DFT results

SnSi5 [I-4m2] was studied in PBEsol (remark: without LO-TO splitting), where its highest zone-center phonon frequency equals 476 cm-1.
Within PBEsol, Cd4Zn3S6Se [#160] (at 4 gigapascals) (remark: without LO-TO splitting) is found to have a highest zone-center phonon frequency of 356 cm-1.
Within BLYP, CsRbCa2Bi2 [#99] (remark: without LO-TO splitting) is found to have a highest zone-center phonon frequency of 164 cm-1.
SiO2 [#5] (under biaxial strain of -1.6% in the (010) plane) was studied in SevenNet-0+D3(BJ) (machine-learned potential) (remark: without LO-TO splitting), where its highest zone-center phonon frequency equals 1173 cm-1. Experiment gives unstrained SiO2 (rutile (stishovite), P42/mnm) a highest zone-centre phonon of 967 cm⁻¹ (Raman scattering).